DFT (LDA) run on scheelite-type ScVO4 (I41/a), Pb substituting for V, 10% Pb finished: net spin magnetisation per cell = 0.999 μB, largest single-site spin moment (m_max) = 0.099 μB
DFT (r2SCAN) run on ferropseudobrookite (FeTi2O5) finished: average volume per atom = 11 Å³/atom [experimental value: volume = 11.62 Å³/atom (diffraction)]
DFT (LDA) run on tetragonal MgAgBi (P4/nmm), (001) surface plane, t_film = 13.7 Å (remark: doubtful: it includes the strain energy of another functional's geometry) finished: surface energy γ = 0.4 J/m²
revTPSS run on monoclinic AgSbTe2 (C2/m), (010) surface plane, t_film = 8.6 Å finished: ionisation energy = 4.2 eV
SevenNet-l3i5 (machine-learned potential) run on monoclinic SrCaAuO2Cl (P2/m) finished: isotropic aggregate V_S = 1.864 km s⁻¹, Debye temperature from elastic constants = 226.1 K
PBEsol+DMFT run on cubic TaMnFeSn (F-43m) finished: calculated band gap E_g = 0.0 eV
HSE06+D3(BJ) run on Pt5S4Se5Te (P3m1) (remark: doubtful: the k-points may have missed a band edge, or a crossing of bands) finished: calculated width of the largest electronic gap close to E_F = 0.270 eV, calculated energy of the lowest unoccupied state relative to the highest occupied state = 0.270 eV
SevenNet-l3i5 (machine-learned potential) run on HgZn4S3Te2 (R3m) finished: average volume per atom = 25 Å³/atom
B3LYP run on monoclinic Zr2Sn2S7Se (Pm), neutral vacancy on the S sublattice (V_{S}) (site 5 of 5), 24-atom host supercell finished: calculated width of the largest electronic gap close to E_F = 1.457 eV, calculated energy of the lowest unoccupied state relative to the highest occupied state = 1.457 eV
SevenNet-l3i5 (machine-learned potential) run on hexagonal CeNi2Al3 (P6/mmm), neutral Ce on the Ni site (Ce_{Ni}), 36-site supercell, all Δμ = 0 relative to the elemental phases finished: defect formation energy = 3.3 eV
r2SCAN+rVV10 run on rhombohedral ZnPS3 (R-3) (remark: doubtful: it includes the strain energy of another functional's geometry) finished: E_form = -0.6 eV atom⁻¹
PBEsol+DMFT run on cubic Cr3Si (Pm-3n), Fe substitutional on Si (Fe_{Si}), doped with 12.5% iron finished: largest local d moment surviving at long times in the paramagnet = 1.047 μB, max. d-shell μ_inst = 2.037 μB